Q: What does GFN1-xTB (tight binding) give for Co3RuSi8 (space group Pmmm)?
A: The atomic volume is 14.4 Å^3/atom.

Task: estimate the MACE-MPA-0 (machine-learned potential) result for AlScTa2O8 (space group #82).
Answer: lowest optical phonon frequency at Γ (imaginary shown as negative) 49.87 1/cm

Q: What does LAK give for MoP (space group P-6m2)?
A: The ΔEf is -0.64 eV atom⁻¹.

Task: estimate the PET-OMat-S (machine-learned potential) result for BaHg (space group Pm-3m) (-1% biaxial strain in the (001) plane).
Answer: energy difference ΔE with respect to the unstrained lattice 1.076 meV per atom and mean in-plane stress σ∥ (positive = tensile) -0.462 GPa

Task: estimate the PBE result for NaLiTa2O6 (space group R3).
Answer: lowest optical phonon frequency at Γ (imaginary shown as negative) 121.1 1/cm, average high-frequency dielectric constant 4.976, orientationally averaged refractive index in the long-wavelength limit 2.231 and birefringence Δn (ne − no) -0.004

Task: estimate the GW (G₀W₀@PBE) result for ScVAs2Br2 (space group #6) (+1.5% uniaxial strain along [010]).
Answer: calculated VBM–CBM gap 1.09 eV

Task: estimate the PBEsol result for MoWO6 (space group #38) (+0.8% biaxial strain in the (001) plane).
Answer: unit-cell parameter a 7.451 Å, lattice constant b 5.531 Å, c-axis lattice parameter 5.475 Å, theoretical density 5.532 g/cc, average distance from each atom to its closest neighbor 1.794 Å and minimum first-shell coordination distance d_min of Mo 1.738 Å

Q: What does MACE-MPA-0 (machine-learned potential) give for wurtzite magnesium monoxide (space group #186)?
A: The atomic volume is 12.1 Å^3/atom.
When MgO (Fm-3m) is measured, the volume is 9.35 Å³/atom (300 K, diffraction).